Simulation summary

BiSbSeTe$_2$ (010) surface (Cm), 8.5 Å film
functional: PBEsol
surface energy γ: 0.42 J m-2

Ge$_3$Si (R3m), Sb$_\text{Ge}$ (next to 1 Ge and 3 Si), 1 in 21
functional: PBEsol
remark: doubtful
substitutional energy: 0.95 eV

Ge$_5$SiN$_8$ (Pm)
functional: r2SCAN
a-axis length: 7.966 Å
b lattice parameter: 3.052 Å
lattice parameter c: 7.980 Å
β (conventional cell): 119.9 deg

wurtzite lithium chloride (10$\bar{1}$0) surface, 6.8 Å film
functional: r2SCAN
remark: doubtful: it includes the strain energy of another functional's geometry
surface energy γ: 0.24 J m-2

VTiCN (R3m), Hf substituting for Ti, 1 in 7
functional: AM05
remark: doubtful: it includes the strain energy of another functional's geometry
substitutional energy: 0.25 eV

Fe$_3$Co$_2$, slab cut parallel to the (0001) plane, about 8 Å thick ({111} on the underlying cubic axes)
functional: LDA
magnetic moment per atom: 2.24 μB per atom

NiAs-type chromium antimonide
functional: PBE
density of states within about 0.4 eV of the Fermi energy: 0.573 states/eV per atom
degree of spin polarisation around E$_F$: 33.89 %
max. atomic spin moment m$_s$: 2.843 Bohr magnetons
lab value: ordered moment 2.7 μB (hexagonal, for Cr, neutron diffraction)

TiVO$_4$ (010) surface (Cmmm), 6.6 Å film
functional: PBE
ionization potential (IP): 5.23 eV

CsGaS$_2$-mC16 (001) surface (C2/c), 5.5 Å film
functional: PBE
mean nearest-neighbour distance: 2.557 Å
distance between the top and bottom atomic planes of the slab: 3.659 Å
minimum distance between any two atoms: 2.138 Å

Janus SnSSe (P3m1), sheet, 4 layers
functional: r²SCAN+D3(BJ)
calculated minimum vertical band gap: 1.116 eV

InGaN$_2$ (Cm)
functional: GFN1-xTB (tight binding)
Debye temperature from elastic wave velocities: 342.5 K

α-iron (111) surface, 6.5 Å film
functional: PBEsol
electron work function: 4.01 eV
lab value: work function 4.81 eV ((111) face)

MgGeO3 (C2/m), (001) surface, 11.9 Å film
functional: r2SCAN
ionization potential (IP): 7.52 eV

GaAl$_2$ (100) surface (C2/m), 14.0 Å film
functional: LDA
calculated bandgap energy: 0.00 eV

Au2PbP2 (Cmcm)
functional: PBE
density of states within about 0.4 eV of the Fermi energy: 0.315 states/eV per atom

Rb$_2$ZnNiCl$_6$ (P$\bar{3}$m1)
functional: HSE06
magnetic moment per atom: 0.20 μB per atom

Zr4CN3 (C2/m), (010) surface, 4.9 Å film
functional: r2SCAN
electron work function: 2.91 eV

perovskite potassium magnesium fluoride (Pm$\bar{3}$m), V$_\text{Mg}^{0}$, 40-atom cell, from the pure elements
functional: PBEsol
energy of formation: 12.93 eV

S (sulfur) (P3$_2$21)
functional: LDA
calculated bandgap energy: 1.59 eV
lab value: S (Fddd): band gap 2.6 eV (300 K)

Mo2SiGe3 (Pmc21), neutral Ge interstitial, 24-atom cell
functional: vdW-DF
density of states within about 0.4 eV of the Fermi energy: 0.330 states/eV per atom

Ti2AlC MAX phase (P63/mmc), neutral Al-on-C antisite, 32-atom cell
functional: PBE
density of states within about 0.4 eV of the Fermi energy: 0.490 states/eV per atom

SrScIr$_4$ (F$\bar{4}$3m), Ir$_\text{Sc}^{0}$, 24-atom cell, from the pure elements
functional: PBEsol
energy of formation: 4.55 eV

Ge3Sn3P8 (P-6)
functional: PET-MAD-S 1.6 (machine-learned potential)
Voigt–Reuss–Hill shear modulus: 20.75 GPa
VRH-averaged elastic modulus E: 52.62 GPa
c$_{11}$: 66.08 GPa
c$_{12}$: 21.41 GPa
c$_{13}$: 17.33 GPa
c$_{33}$: 100.5 GPa

GeSeS (Cc)
functional: PBE
remark: doubtful
hole effective mass (harmonic mean over directions): 2.499 m0

simple cubic Se (Pm-3m)
functional: LDA
bulk modulus: 87 GPa
lab value: Se (P3121): bulk modulus 8.3 GPa (298 K)

CdZnAlGa$_3$O$_8$ (R3m)
functional: MACE-MPA-0 (machine-learned potential)
bulk modulus: 161 GPa

Hg$_3$B$_2$O$_6$ (R$\bar{3}$c), nanosheet, 2 layers
functional: LDA
remark: doubtful
hole effective mass (harmonic mean over directions): 2.268 m0

CaSO$_4$ (calcium sulfate) (F$\bar{4}$3m), (110) face, 9.0 Å film
functional: PBE0@PBE
ionization potential (IP): 8.38 eV

wurtzite AlN (P63mc), Sn substituting for Al, 1 in 18
functional: r2SCAN
calculated max. energy gap near E$_F$: 3.253 eV
calculated gap between the highest occupied and lowest unoccupied levels: 0.120 eV
lab value: undoped AlN (adamantine, P63mc): band gap 6.2 eV (300 K)

CdZn$_5$TeS$_2$Se$_3$ (Cm)
functional: PBE
remark: doubtful: it includes the strain energy of another functional's geometry
mixing energy relative to CdZn$_5$S$_3$Se$_3$ and CdZn$_5$Te$_3$Se$_3$ in the Cm structure: 14.56 meV atom⁻¹

BaGaAu$_4$ (P6/mmm)
functional: r2SCAN
density of states within about 0.4 eV of the Fermi energy: 0.282 states/eV per atom

Ta$_4$Nb$_4$CP$_7$ (Imm2)
functional: rev-vdW-DF2
remark: doubtful: it includes the strain energy of another functional's geometry
mixing energy relative to TaNbP$_2$ and TaNbC$_2$ in the Pmm2 structure: 58.42 meV atom⁻¹